RPBE run on CuIr3Ni2 in P3m1 finished: magnetic moment = 0.30 μB per atom
SevenNet-l3i5 (machine-learned potential) run on Al (aluminum) finished: shear modulus (Hill average) = 17.54 GPa, Young's modulus (Hill average) = 48.86 GPa, elastic constant C11 = 103.6 GPa, elastic constant C12 = 62.06 GPa, elastic constant C44 = 15.66 GPa, Poisson's ratio (Hill average) = 0.393; vs experiment: shear modulus = 29.61 GPa (single crystal, 0 K, Hill average of ultrasonic pulse-echo single-crystal constants), Young's modulus = 72 GPa (pure, soft), C11 = 108.2 GPa (fcc), C12 = 61 GPa (single crystal, 300 K), C44 = 28.34 GPa (single crystal, 298 K), Poisson's ratio = 0.33 (fcc)
LDA run on MoSe2 (molybdenum diselenide), two-dimensional (2D) nanosheet finished: electron affinity = 3.95 eV
PBE run on HgPSeS2, two-dimensional (2D) nanosheet, keeping the HgSbSeS2 lattice finished: electron affinity = 4.33 eV
PBEsol run on CuAu3 in Pm-3m, #221, +2% strain along the [001] axis, no transverse cell relaxation (remark: without LO-TO splitting) finished: highest zone-center phonon = 160 cm⁻¹
PBE+D3(BJ) run on ZrTiS2Se2 in P3m1, #156 (remark: doubtful) finished: elastic constant C44 = 16.39 GPa, Poisson's ratio (Hill average) = 0.217
PBEsol run on BeB12C2 in R-3m, #166 finished: lattice constant a = 5.583 Å, lattice constant c = 12.32 Å, density = 2.439 g/cm³, mean distance to the nearest neighbour = 1.633 Å
GFN1-xTB (tight binding) run on VW3S8 in Imm2 finished: density of states within about 0.4 eV of the Fermi level = 0.385 states/eV per atom
PBEsol run on zuktamrurite (iron diphosphide), (001)-plane biaxial strain: +1.5% finished: lattice constant a = 4.996 Å, lattice constant b = 5.668 Å, lattice constant c = 2.667 Å, density = 5.179 g/cm³, mean distance to the nearest neighbour = 2.247 Å, shortest distance from Fe to its first shell of neighbours = 2.247 Å; vs experiment: FeP2 (oP6, Pnnm): a = 4.99 Å (on the paper's own axes); unstrained FeP2 (loellingite, Pnnm): density = 5.11 g/cm³ (298 K)
r²SCAN+rVV10 run on Hf2PbBaO6 in P4/mmm, #123, pressurized to 2.5 GPa finished: volume = 14.0 Å³ per atom
PBE run on BaTiO3 (barium titanate) in Amm2, #38 finished: volume = 13.3 Å³ per atom; vs experiment: volume = 12.85 Å³/atom (diffraction)
PBE run on HfSiO4 (hafnium silicate) in C2, #5, keeping the TiSiO4 lattice (remark: doubtful) finished: hole mass (harmonic mean over directions) = 2.789 m_e
PBEsol run on VZrSr2O6 in P4/mmm, #123, (001)-plane biaxial strain: +3% (remark: doubtful: it includes the strain energy of another functional's geometry) finished: energy relative to the unstrained cell = 39.05 meV/atom
PBE run on TiSSe, two-dimensional (2D) nanosheet (remark: doubtful) finished: work function = 5.46 eV
rev-vdW-DF2 run on Ge2InGaTe5 in P3m1, #156, (0001)-plane biaxial strain: +2% (remark: doubtful: the k-mesh, or the interpolation on it, may be too coarse) finished: density of states within about 0.2 eV of the Fermi level = 0.371 states/eV per atom
PBE run on LaNiSnH2 in P63/mmc, +3% uniaxial strain along [0001] finished: volume = 15.2 Å³ per atom
PBE run on PtNiSi2 in Pmc21, -3% biaxial strain in the (100) plane finished: volume = 13.4 Å³ per atom
rev-vdW-DF2 run on CdCl2-type CoCl2 in R-3m, -2.25% biaxial strain in the (0001) plane, other dimensions held finished: mean distance to the nearest neighbour = 2.395 Å, shortest distance from Cl to its first shell of neighbours = 2.395 Å, longest distance from Cl to its first shell of neighbours = 2.395 Å
PBEsol run on Al2NP in P-4m2, #115 finished: density of states within about 0.2 eV of the Fermi level = 0.101 states/eV per atom, shear modulus (Hill average) = 58.66 GPa, Young's modulus (Hill average) = 152.1 GPa, elastic constant C11 = 195.3 GPa, elastic constant C12 = 80.47 GPa, elastic constant C13 = 102.8 GPa
revPBE run on MoW4NbC6 in P-6m2, #187, (0001)-plane biaxial strain: -1% finished: density of states within about 0.4 eV of the Fermi level = 0.259 states/eV per atom
PBEsol run on ordered Sn1.5Si1.5N4 in Pm, #6, (010)-plane biaxial strain: -1.2% (remark: doubtful) finished: hole mass (harmonic mean over directions) = 2.418 m_e
LDA run on MoWSe2Te2 in P3m1, #156 finished: calculated smallest direct gap = 1.118 eV
r2SCAN run on Al2ScYO6 in P2_1/c, #14 finished: mean distance from the Sc site to its 4 nearest neighbours = 2.051 Å
PBE run on GeGaSbS4 in I-4m2, #119 finished: density of states within about 0.2 eV of the Fermi level = 0.129 states/eV per atom